rev-vdW-DF2 run on WMo2Se4Te2 (space group P3m1), +3.6% uniaxial strain along [11-20], other dimensions held finished: conduction-band effective mass = 0.69 m_e
DFT (PBEsol) run on ordered Cd₀.₆Mg₀.₄S₀.₆Te₀.₄ (space group I4̄m2) (remark: doubtful) finished: mean electronic dielectric constant ε∞ = 6.354, orientationally averaged refractive index in the long-wavelength limit = 2.521
DFT (PBEsol) run on ZrSiC2 (space group P63mc) finished: calculated Eg = 0.64 eV
SevenNet-0 (machine-learned potential) run on triclinic silver dimolybdate finished: isotropic shear modulus μ (Hill approximation) = 10.16 GPa, E_Hill = 27.96 GPa, ν (Hill average) = 0.377, aggregate compressional wave velocity VP = 3.107 km s⁻¹, isotropic aggregate VS = 1.383 km s⁻¹, Debye characteristic temperature from elastic data = 189.3 K
PET-MAD-S 1.6 (machine-learned potential) run on Li2CaAg2P2 (space group R-3m), -0.8% biaxial strain in the (10-10) plane finished: mean atomic volume = 17.3 A^3/atom
GLLB-SC run on ZB indium phosphide, +6.75% [001]/[110] shear strain finished: directionally averaged hole effective mass (harmonic mean) = 0.188 m_e; vs measured: unstrained InP (F-43m): hole mass = 0.4 m_e (298 K)
r2SCAN meta-GGA run on In₂NP (space group P3m1), P3m1 configuration, 38% heteroatomic pairs finished: formation enthalpy = -0.06 eV atom⁻¹
HLE17 run on CdHfF₆ (space group P4/mmm) (remark: doubtful: the smearing may have much effect on the result) finished: optical reflectance for 589 nm light = 2.514 %, refractive index at a wavelength of 589 nm = 1.377, extinction coefficient k at 589 nm = 0.000
GLLB-SC run on TiS₃ (titanium trisulfide) (space group P2₁/m), +1.5% [010]/[001] shear strain finished: directionally averaged hole effective mass (harmonic mean) = 0.724 m_e; vs measured: unstrained TiS3 (P21/m): hole mass = 0.95 m_e (along b, nano-ARPES)
DFT (PBEsol) run on TaMoIr₂Co₄ (space group Cmmm), +0.75% uniaxial strain parallel to [001] finished: near-Fermi-level density of states (DOS, window half-width ≈ 0.2 eV) = 0.795 states/eV per atom, spin polarization ratio near the Fermi energy = 10.60 %, highest spin moment of any atom = 0.220 μ_B, E_strained − E_unstrained = 0.654 meV per atom, longitudinal stress in uniaxial tension (+) or compression (−) = 2.382 GPa
PET-OMAD-S (machine-learned potential) run on InGa₄AlN₆ (space group P3) finished: elastic stiffness coefficient c44 = 79.19 GPa, ν (Hill average) = 0.273, estimated Vickers hardness (empirical correlation) = 13.91 GPa, aggregate compressional wave velocity VP = 7.073 km s⁻¹, isotropic aggregate VS = 3.950 km s⁻¹, Debye characteristic temperature from elastic data = 574.6 K
PET-OMAD-S (machine-learned potential) run on Pb₄Ga₄GeS₁₂ (space group P4̄2₁c) (remark: without LO-TO splitting) finished: top zone-centre optical mode = 396 1/cm